Calculated properties

Compound & Space group & System & Method & Remark & Result & expt. \\
\hline
N & R-3c & at 0.5 GPa & GW (G0W0 from HSE06) & doubtful: the pseudopotential, basis or grid may have caused an error & calculated band gap 13.62 eV & N2 (Pa-3): optical gap 8.5 eV (film, 6 K, VUV absorption) \\
Ca4O2TeSe & Amm2 & - & DFT (LDA) & doubtful: it includes the strain energy of another functional's geometry & enthalpy of formation -2.45 eV per atom & - \\
C₁₄H₁₀ & P2₁, No. 4 & under 3 GPa pressure & HSE06+D3(BJ) & - & calculated band gap 3.33 eV & - \\
C4H5N3O2 & P1 & at 4 GPa & rVV10 & doubtful: it relaxed to a cell whose proportions differ from the given one's by over 8% & electron effective mass m* 2.37 mₑ & - \\
NaCoRhF₆ & P312, No. 149 & - & DFT-PBEsol & - & magnetic moment 0.33 μ_B/atom & - \\
Ag₄SnSiS₆ & Cm, No. 8 & - & DFT-HSE06 & doubtful: the result may have an error that comes from the set-up or the analysis & distance from sulfur to the furthest atom in its first coordination sphere 2.593 angstrom & - \\
Zr₃Ni₄Ge₂Si₂ & Immm, No. 71 & +1% (010) biaxial strain & DFT-PBEsol & - & electronic DOS in a window of about ±0.4 eV centered on the Fermi energy 0.416 states/eV per atom; E(ε) − E(0) 3.128 meV/atom; mean biaxial stress (tension positive) 3.314 GPa & - \\
NiZrO₃ & R3̄, No. 148 & - & DFT-HSE06 & - & density ρ 5.764 g/cm^3; average nearest-neighbour interatomic distance 2.039 angstrom; a 5.320 angstrom; c-axis length 13.96 angstrom; mean bond length between the Zr site and its 6 nearest neighbours 2.109 angstrom & - \\
Li₅PS₄Cl₂ & Amm2, No. 38 & -3% [010] uniaxial strain & DFT-PBEsol & - & a 7.184 angstrom; b lattice parameter 9.958 angstrom; c-axis length 5.981 angstrom; density ρ 2.056 g/cm^3; average nearest-neighbour interatomic distance 2.216 angstrom; minimum first-shell distance around P 2.053 angstrom & - \\
Ta₂CrRu & P4/mmm, No. 123 & - & HISS & - & calculated band gap 0.00 eV & - \\
TaMoRuCo5 & Pmm2 & - & SevenNet-0 (machine-learned potential) & - & enthalpy of formation -0.11 eV per atom & - \\
Ti₃Ni₃Si₂Ge & P6̄, No. 174 & - & DFT-r2SCAN & - & atomic volume 13.2 Å³/atom & - \\
InZrN₂ & P4/mmm, No. 123 & same cell size and shape as YZrN₂ & DFT-r2SCAN & - & electronic DOS in a window of about ±0.2 eV centered on the Fermi energy 0.290 states/eV per atom; mean carrier speed at the Fermi energy 7.811 10⁵ m/s; modulus of rigidity (Hill average) 72.58 GPa; Young's modulus (Voigt–Reuss–Hill average) 190.0 GPa; elastic stiffness c11 290.2 GPa; elastic stiffness c12 77.95 GPa & - \\
MoSi2-type Cr₂Al & - & +2% [100] uniaxial strain & DFT-r2SCAN & - & c-axis length 8.579 angstrom; density ρ 5.818 g/cm^3; average nearest-neighbour interatomic distance 2.453 angstrom; minimum first-shell distance around Cr 2.369 angstrom; distance from chromium to the furthest atom in its first coordination sphere 2.369 angstrom; average lateral strain -0.540 % & unstrained Cr2Al (C48 type, I4/mmm): a = 3.004, c = 8.647 Å; unstrained Cr2Al (I4/mmm): density 5.633 g/cm³ (X-ray) \\
AuCu & Pm-3m & -1.2% biaxial strain in the (001) plane & DFT-PBEsol & doubtful: the k-mesh, or the interpolation on it, may be too coarse & E(ε) − E(0) -1.311 meV/atom & - \\
MnS₆F₂ & C2/m, No. 12 & -3.6% biaxial (010) strain at constant perpendicular cell length & r²SCAN+rVV10 & - & magnetic moment 0.56 μ_B/atom & - \\